Simulation summary

Ca2CrN3 (P-1) was studied in PBEsol, where its elastic Debye temperature equals 538.5 K.
intermetallic Pd3InSn2 (P-6m2, #187) (at a pressure of 3 GPa) was studied in r2SCAN, where its volume equals 20.0 Å³/atom.
hexagonal-diamond Ge (+1.5% [0001]/[1-100] shear strain) was studied in AM05, where its energy relative to the unstrained cell equals 0.675 meV/atom and its shear stress equals 0.569 GPa.
Pb3MgS2Se2 (R3m, #160) was studied in PET-MAD-S 1.6 (machine-learned potential), where its formation energy equals -0.88 eV/atom.
Within EAM (force field), intermetallic PtCo4Ni3 (Pmm2, #25) (+2% (010) biaxial strain, out-of-plane dimension fixed) is found to have an energy relative to the unstrained cell of 10.37 meV/atom and a mean in-plane stress, positive in tension of 6.929 GPa.
Within HSE06, the potassium nickel chloride KNiCl3 (Pm-3m, #221) (at the lattice parameters of KHgCl3) is found to have a shear modulus (Hill average) of 8.38 GPa, a Young's modulus (Hill average) of 19.78 GPa, an elastic constant C11 of 15.16 GPa, an elastic constant C12 of 7.87 GPa, an elastic constant C44 of 14.48 GPa and a largest spin moment on one atom of 1.821 μB.
TaPd7 (I4/mmm) was studied in GFN1-xTB (tight binding) (remark: without LO-TO splitting), where its highest zone-center phonon equals 205 cm-1.
C18H12N4 (P-1, #2) (at a pressure of 1 GPa) was studied in HSE06+D3, where its calculated band gap equals 2.21 eV.
Within SCAN, CdSr2BaSb2O (I4mm, #107) (remark: doubtful: it includes the strain energy of another functional's geometry) is found to have a formation energy of -1.37 eV/atom.
Rb2SiSb2 (Ibam) was studied in SevenNet-0+D3(BJ) (machine-learned potential) (remark: without LO-TO splitting), where its highest zone-center phonon equals 304 cm-1.
C28H18N6 (P-1, #2) was studied in rVV10, where its volume equals 9.6 Å³/atom. Experiment gives it a volume of 10.11 Å³/atom (273 K, diffraction).
Hf2ZrTiO8 (P-42m) (-1% biaxial strain in the (001) plane) was studied in MACE-MPA-0 (machine-learned potential), where its volume equals 10.9 Å³/atom.
Within HSE12s, CH2As4 (P1, #1) is found to have a calculated band gap of 1.40 eV.
Within r2SCAN, Co3Pt3Cu (Cm) (+2.25% shear strain between [001] and [010]) is found to have a magnetic moment of 0.97 μB/atom.
the cobalt nickel indium antimonide CoNiInSb (Pmma, #51) was studied in HSE06, where its calculated band gap equals 0.00 eV.
Sc5SiSeS3 (Cm, #8) (biaxially strained by -1.2% in the (010) plane) was studied in r2SCAN, where its volume equals 18.5 Å³/atom.